In experiments on C8H6N2O2S4 (P-1) at ambient pressure, the volume is 12.81 Å³/atom (298 K, diffraction). C8H6N2O2S4 (No. 2) (at 1 GPa) was studied in SevenNet-l3i5+D3(BJ) (machine-learned potential), where its volume per atom equals 11.5 Å^3/atom. Within DFT (PBEsol), Ga4AlInN6 (R3) (+2% biaxial strain in the (11-20) plane, other dimensions held) is found to have a strain energy of 11.80 meV per atom and a mean in-plane normal stress in the tension-positive convention of 7.858 GPa. HgSnSe (mercury tin selenide) (No. 156) was studied in RPA@r2SCAN (remark: doubtful: it includes the strain energy of another functional's geometry), where its ΔEf equals -0.19 eV per atom. Nb4TaC5 (niobium tantalum carbide) (No. 87) was studied in HSEsol+SOC, where its density of electronic states g(E) within roughly 0.2 eV on either side of the Fermi level equals 0.287 states/eV per atom. Within r2SCAN meta-GGA, Y2GaInN4 (yttrium gallium indium nitride) (No. 65) (on the lattice of Y2ScInN4) (remark: doubtful: the gap is so narrow that the bands may be crossed or inverted) is found to have a calculated direct band gap of 0.322 eV. Ta2W4Mo intermetallic (No. 166) (+2.4% uniaxial strain along [0001]) was studied in DFT (PBEsol), where its density of electronic states g(E) within roughly 0.2 eV on either side of the Fermi level equals 0.371 states/eV per atom, its strain energy equals 7.595 meV per atom and its uniaxial stress (tension positive) equals 5.901 GPa. EuHgPb (P63mc) was studied in DFT-LDA, where its density of electronic states g(E) within roughly 0.2 eV on either side of the Fermi level equals 0.816 states/eV per atom, its spin polarization P close to the Fermi level equals 79.70 % and its largest on-site spin moment equals 6.783 μ_B. Ag2TeCl6 (No. 148) (R3 order with 67% unlike pairs) was studied in HSE06+D3(BJ) (remark: doubtful: it includes the strain energy of another functional's geometry), where its energy relative to the R-3 ordering with 67% unlike pairs equals -0.081 meV per atom. Experimentally, Mo2Se3Te (alloy, P63/mmc) has an optical gap of 1.42 eV (1 layer, photoluminescence peak). Within optB88-vdW, Mo2Se3Te (No. 8) is found to have a calculated band-gap energy of 0.00 eV. Within r2SCAN meta-GGA, AgIn2Br7 (silver indium bromide) (No. 166) is found to have a ΔEf of -0.67 eV per atom. ZrTiFe2Ir2Ga2 (I-4) was studied in r2SCAN meta-GGA, where its volume per atom equals 14.1 Å^3/atom. Within r2SCAN meta-GGA, ZrTi5S8 (zirconium titanium sulfide) (No. 65) (+3% uniaxial strain along [001]) is found to have a volume per atom of 17.4 Å^3/atom.